Q: What does DFT-HSE06 give for CoRuZrSc (space group P4mm) ((100)-plane biaxial strain: +1.2%) (remark: without LO-TO splitting)?
A: The highest zone-center phonon frequency is 310 cm⁻¹.

Q: What does AM05 give for NiTiGe (space group P-6m2) (using the TiIrGe cell parameters) (remark: doubtful)?
A: The largest spin moment on one atom is 0.000 μB.

Q: What does Stillinger-Weber (force field) give for sphalerite-type CdSe (uniaxial [110] strain of -1%)?
A: The energy relative to the unstrained cell is 0.710 meV/atom and the uniaxial stress, positive in tension is -0.824 GPa.

Task: estimate the rVV10 result for Pb4S3Se3Te2 (space group P3m1).
Answer: volume 28.7 Å³ per atom

Task: estimate the DFT-HSE06 result for MnTlAl2 (space group I4/mmm) (remark: not the ground state).
Answer: volume 19.2 Å³ per atom

Q: What does PET-MAD-S 1.6 (machine-learned potential) give for NbTa4MoC6 (space group P3m1)?
A: The lowest optical phonon at the zone centre (negative if imaginary) is 65.37 cm⁻¹.

Task: estimate the DFT-PBEsol result for Hg2Zn2SSe3 (space group R3m).
Answer: formation energy -0.41 eV per atom

Q: What does rev-vdW-DF2 give for RhLuF6 (space group R-3)?
A: The calculated band gap is 1.89 eV.

Q: What does DFT-HSE06 give for Zn3N2 (space group P-3m1) (remark: doubtful)?
A: The calculated smallest direct gap is 0.717 eV.
In the lab, Zn3N2 (cubic anti-bixbyite, Ia-3) shows an optical gap of 1.31 eV (film, optical transmittance and reflectance).

Q: What does DFT-HSE06 give for W3Nb2Zr (space group P4/mmm) (using the MoNb2W3 cell parameters)?
A: The lowest optical phonon at the zone centre (negative if imaginary) is 53.31 cm⁻¹.

Q: What does DFT (LDA) give for monoclinic HfO2 (space group P21/c) (pressure: 4 GPa)?
A: The volume is 10.9 Å³ per atom.
When HfO2 (P21/c) at ambient pressure is measured, the volume is 11.53 Å³/atom (diffraction).

Task: estimate the DFT-r2SCAN result for MgSnO3 (space group Pnma).
Answer: volume 11.0 Å³ per atom

Task: estimate the DFT-HSE06 result for Mg2SrNSb (space group P4/mmm).
Answer: calculated band gap 0.00 eV

Q: What does r²SCAN+D3(BJ)-ATM give for LuCuO2 (space group R-3m)?
A: The formation energy is -2.59 eV per atom.

Q: What does DFT-PBEsol give for scheelite WSrO4 (space group I41/a) (remark: without LO-TO splitting)?
A: The highest zone-center phonon frequency is 915 cm⁻¹.
Experiment gives it a highest zone-centre phonon of 921 cm⁻¹ (room-temperature Raman scattering).

Q: What does DFT-HSE06 give for AuNiSr4 (space group P4/mmm)?
A: The density of states within about 0.2 eV of the Fermi level is 0.392 states/eV per atom, the elastic constant C11 is 36.35 GPa, the elastic constant C12 is 30.89 GPa, the elastic constant C13 is 6.41 GPa, the elastic constant C33 is 61.04 GPa and the elastic constant C44 is -0.86 GPa.

Task: estimate the r²SCAN+SOC result for InGaNAs (space group Pmn21).
Answer: density of states within about 0.2 eV of the Fermi level 0.015 states/eV per atom

Q: What does SevenNet-l3i5 (machine-learned potential) give for AlGe2Sb (space group I-42d)?
A: The lowest optical phonon at the zone centre (negative if imaginary) is 56.14 cm⁻¹.

Task: estimate the DFT-r2SCAN result for Zn2CdSe2Te (space group Cmc21).
Answer: lowest optical phonon at the zone centre (negative if imaginary) 40.76 cm⁻¹, mean lattice thermal conductivity at 300 K 5.515 W/(m K) and mean lattice thermal conductivity at 300 K with a single isotope of each element 5.629 W/(m K)

Task: estimate the PET-OMat-S (machine-learned potential) result for Al6GaP3As4 (space group C2/m).
Answer: lowest optical phonon at the zone centre (negative if imaginary) 55.87 cm⁻¹

Q: What does r²SCAN+D3(BJ) give for NbOCl2Br (space group C2/m)?
A: The mean distance from the Nb site to its 2 nearest neighbours is 1.911 Å.

Task: estimate the r²SCAN+SOC result for AgRh2La2 (space group P2/m) (remark: doubtful: it includes the strain energy of another functional's geometry).
Answer: formation energy -0.61 eV per atom

Q: What does r²SCAN+D3(BJ) give for V2TiZrS8 (space group C2/m)?
A: The calculated band gap is 0.00 eV.

Task: estimate the DFT-PBEsol result for Ga2O3 (space group Ia-3) (at 3 GPa).
Answer: volume 9.9 Å³ per atom
When Ga2O3 (C2/m) at ambient pressure is measured, the volume is 10.44 Å³/atom (273 K, diffraction).